SiGe (Pmma), -1.6% [001] uniaxial strain / Tersoff (force field) / energy relative to the unstrained structure 1.780 meV atom⁻¹ / uniaxial stress σ (positive in tension) -1.661 GPa
Zn₂AsBr (R3m) / r2SCAN meta-GGA / enthalpy of formation -0.5 eV per atom
TiSiO₄ (P2) / DFT (PBEsol) / V/N 17 A^3/atom
Th3P4-type Hf₃N₄ / DFT (PBEsol) / V/N 10 A^3/atom; vs observed: volume 10.75 Å³/atom (diffraction)
HfZr₃O₈ (Pmm2) / r2SCAN meta-GGA / cell parameter a 3.593 Å / unit cell dimension b 7.184 Å / c-axis lattice parameter 5.212 Å / calculated density 7.160 g/cc / ⟨dNN⟩ 2.068 Å / shortest Hf–neighbor distance in the first coordination shell 2.058 Å
TaW (Cmme), +1% biaxial strain in the (100) plane / r2SCAN meta-GGA / mean density of states in a window of roughly ±0.2 eV centred on EF 0.714 states/eV per atom / Fermi velocity averaged over the Fermi surface 5.807 10⁵ m/s / energy relative to the unstrained structure 3.928 meV atom⁻¹ / average in-plane stress (σxx + σyy)/2 (tensile > 0) 3.505 GPa
NiSi2 (Fm-3m) / DFT (PBE) / enthalpy of formation -0.3 eV per atom; vs observed: formation enthalpy -20.7 kcal/mol, or -0.299 eV/atom (CaF2 type)
Pb2ZrSnO6 (R3m), -2.25% uniaxial strain along [0001], other dimensions held / HSE06@PBE / theoretical lowest direct band-gap energy E_dir 4.477 eV
WNiSi₂ (P4/mmm) / DFT (PBEsol) / calculated density 9.855 g/cc / ⟨dNN⟩ 2.543 Å / cell parameter a 4.013 Å / c-axis lattice parameter 3.125 Å / mean distance between the tungsten site and the 12 closest atoms 2.641 Å
Ge₅C₇ (P3m1), -1% equibiaxial strain in (0001) / GFN1-xTB (tight binding) / mean density of states in a window of roughly ±0.4 eV centred on EF 0.180 states/eV per atom / energy relative to the unstrained structure 2.885 meV atom⁻¹ / average in-plane stress (σxx + σyy)/2 (tensile > 0) -4.190 GPa
SnC₂Si₉ (P3), -1% equibiaxial strain in (0001) / DFT (PBE) / V/N 17 A^3/atom
CuAu-ordered AlGaN2 (P-4m2), +2% biaxial strain in the (001) plane / PET-MAD-S 1.6+D3(BJ) (machine-learned potential) / energy relative to the unstrained structure 7.573 meV atom⁻¹ / average in-plane stress (σxx + σyy)/2 (tensile > 0) 5.397 GPa
VSiC₂ (P6₃mc) / SevenNet-l3i5 (machine-learned potential) / B0 234 GPa
BaHfPt₂ (Amm2) / vdW-DF-C09 (remark: doubtful: it relaxed to a cell whose proportions differ from the given one's by over 8%) / mean density of states in a window of roughly ±0.2 eV centred on EF 0.694 states/eV per atom / Fermi velocity averaged over the Fermi surface 3.480 10⁵ m/s
Cu₄Mn₄PAs₃ (Amm2), (001)-plane biaxial strain: +2%, cell clamped out of plane / DFT (PBEsol) (remark: not the ground state; doubtful) / average in-plane stress (σxx + σyy)/2 (tensile > 0) 3.310 GPa
W₂SSeTe₂ (P3m1), +3% equibiaxial strain in (0001) / r²SCAN+D3(BJ) (remark: without LO-TO splitting) / maximum zone-center phonon frequency (no LO-TO splitting) 381 cm⁻¹
Zn₄GeSiO₈ (I-4) / DFT-LDA / enthalpy of formation -2.1 eV per atom
Sc4InB2N7 (Cm), -0.5% biaxial strain in the (001) plane / DFT (PBE) / theoretical band gap Eg 0.8 eV
C15 CaAl₂ (Fd-3m) / r2SCAN meta-GGA / B0 60 GPa; vs observed: bulk modulus 47 GPa
SnSiSe₄ (C2) / DFT (PBEsol) / directional harmonic mean hole mass ⟨1/mh*⟩⁻¹ 0.944 mₑ
Sr2HfTiO6 (Pmm2), +3% biaxial strain in the (100) plane / PET-OMat-S (machine-learned potential) / V/N 14 A^3/atom
AlIn₂Ga₃N₆ (Cm), +1.5% [100] uniaxial strain / GFN1-xTB (tight binding) / V/N 14 A^3/atom
ScY₂AlO₆ (P-6m2) / r²SCAN+rVV10 (remark: without LO-TO splitting) / maximum zone-center phonon frequency (no LO-TO splitting) 853 cm⁻¹
TiRu₂NiSi₄ (Pm) / r2SCAN meta-GGA (remark: doubtful: it includes the strain energy of another functional's geometry) / enthalpy of formation -0.5 eV per atom
CoFe (Pm-3m) / DFT-LDA (remark: without LO-TO splitting) / maximum zone-center phonon frequency (no LO-TO splitting) 246 cm⁻¹
TiVO4 (I-4m2), at 16 GPa / MACE-MPA-0 (machine-learned potential) / V/N 11 A^3/atom
Al₅BN₃P₃ (Cm), at 3 GPa / PET-OMat-S (machine-learned potential) / V/N 14 A^3/atom
YNi6Sn4Ge2 (P6/mmm) / DFT (PBE) / maximum site-projected spin moment 0.000 μB
SbVS₄ (P-6m2) / PBE+D3(BJ) / mean density of states in a window of roughly ±0.2 eV centred on EF 0.511 states/eV per atom / DOS spin polarization near EF -27.09 % / maximum site-projected spin moment 0.749 μB
HgSbS₂ (P3m1) / PBE+rVV10L (remark: doubtful) / mean density of states in a window of roughly ±0.2 eV centred on EF 0.739 states/eV per atom / Fermi velocity averaged over the Fermi surface 2.485 10⁵ m/s
HfZrO4 (P-4m2) / DFT (PBE) (remark: doubtful) / directional harmonic mean hole mass ⟨1/mh*⟩⁻¹ 1.269 mₑ
MgLi₂In (Fm-3m) / DFT (PBEsol) / theoretical band gap Eg 0.0 eV